According to GW (G₀W₀@r2SCAN), BeGeN$_{2}$ (space group I$\bar{4}$2d) has a calculated direct band gap of 5.06 eV, a Z$_{VBM}$ of 0.80, a quasiparticle weight at the conduction band minimum of 0.84, a calculated band gap with SOC of 4.99 eV and a calculated minimum vertical band gap in the presence of SOC of 5.06 eV. Experiment gives BeGeN2 (Pmc21) a band gap of 4.9 eV (powder, diffuse reflectance). According to DFT (r2SCAN), the 119Sn Mössbauer spectrum of As$_{4}$GeSnZn$_{2}$ (space group I$\bar{4}$) has a Sn isomer shift relative to CaSnO$_{3}$ or SnO$_{2}$ of 1.81 mm/s, a tin quadrupole splitting Δ of 0.03 mm/s, a principal EFG component V$_{zz}$ at the Sn site of -0.36 ×10²¹ V/m² and an EFG asymmetry parameter η at the Sn site of 0.00. At the DFT (r2SCAN) level, Al$_{3}$Cr (space group I4/mmm) shows an interband part of Im ε(ω) at a photon energy of 3 eV of 23 and an interband part of Im ε(ω) at a photon energy of 5 eV of 12. According to DFT (r2SCAN), Ag$_{7}$PSe$_{6}$ (space group P2$_{1}$3) has a bulk modulus B of 42 GPa.